GGA-PBEsol run on NiCu2Zn (P4/mmm) (remark: doubtful) finished: avg. Fermi velocity vF = 6.345 10⁵ m/s
r2SCAN+D3(BJ) run on TiTeHBr (R3m) finished: formation energy from the elements = -0.93 eV atom⁻¹
LC-ωPBE run on Pb2Ge2STe3 (R3m) finished: calculated minimum direct band gap = 4.693 eV
MACE-MPA-0 (machine-learned potential) run on PbO2 (Pnnm), 4.5 GPa finished: min. optical phonon freq. at Γ (imag. as negative) = 44.96 cm-1
HSE run on Cd2Ge2AsP3 (C2) finished: calculated electronic band gap = 1.34 eV
HSE run on LuScB2O6 (R-3), uniaxial [0001] strain of +1% finished: calculated minimum direct band gap = 6.568 eV, ΔE vs. the undeformed cell = 0.470 meV/atom, applied uniaxial stress (σ > 0 for tension) = 1.417 GPa
GGA-PBEsol run on Ag2HgGeS4 (I-42m), biaxially strained by -2% in the (001) plane finished: min. optical phonon freq. at Γ (imag. as negative) = 24.82 cm-1
r2SCAN+rVV10 run on ScNiF6 (R-3) finished: largest on-site spin moment = 2.255 μB
GGA-PBEsol run on L21 TiNi2Ga finished: crystal density = 7.963 g cm⁻³, average nearest-neighbor distance ⟨dNN⟩ = 2.515 Å, a-axis lattice constant = 5.809 Å, average nearest-neighbor distance at the 8-coordinate Ti site = 2.515 Å; vs observed: a = 5.88 Å (diffraction)
WC run on Y3PdAl3Ge2 (P-62m) finished: calculated electronic band gap = 0.00 eV
DFT-LDA run on RbNaAg2Se2 (P-3m1) (remark: doubtful: it includes the strain energy of another functional's geometry) finished: formation energy from the elements = -0.63 eV atom⁻¹
N12 run on TiPdGe (P-62m), +0.5% uniaxial strain along [11-20] finished: mean atomic volume = 15.2 Å³/atom; vs observed: unstrained TiPdGe (P-62m): volume = 15.52 Å³/atom (293 K, diffraction)
GGA-PBEsol run on LaSc3N4 (P4/mmm) finished: formation energy from the elements = -1.71 eV atom⁻¹
r2SCAN+SOC run on Zr2ZnIn (I4/mmm) finished: formation energy from the elements = -0.35 eV atom⁻¹
PET-MAD-S 1.6 (machine-learned potential) run on GaAl3BAs5 (R3m) (remark: without LO-TO splitting) finished: highest optical phonon frequency at Γ = 617 cm-1
GGA-PBEsol run on Co2Zn2Ge (P-3m1), uniaxial [11-20] strain of -0.8% (remark: without LO-TO splitting) finished: highest optical phonon frequency at Γ = 302 cm-1
r²SCAN run on Ti2Ta5W (C2) finished: longitudinal sound velocity vl (polycrystalline) = 4.378 km s⁻¹, polycrystalline shear wave velocity = 2.112 km s⁻¹, Debye temperature (elastic) = 272.5 K
PET-OMat-S (machine-learned potential) run on ScPtPd2 (P4/mmm) (remark: without LO-TO splitting) finished: highest optical phonon frequency at Γ = 206 cm-1
GGA-PBEsol run on CsLi2BiBr6 (R-3), biaxially strained by -0.5% in the (10-10) plane finished: εs = 8.8
GGA-PBEsol run on NbMo6 (R-3m) finished: mean atomic volume = 15.6 Å³/atom
r2SCAN+SOC run on Pd7Zn (I4/mmm) finished: mean atomic volume = 14.7 Å³/atom
vdW-DF2 run on HfInN2 (P4/mmm) finished: mean atomic volume = 13.5 Å³/atom
HSE06+BSE run on Cs2TlCl3 (Immm) finished: exciton binding energy (lowest direct state) = 1.277 eV, E_opt (first bright exciton) = 3.826 eV, refractive index at 589 nm including excitonic effects = 1.928
revM06 run on ScInN2 (P2/m) finished: calculated electronic band gap = 4.52 eV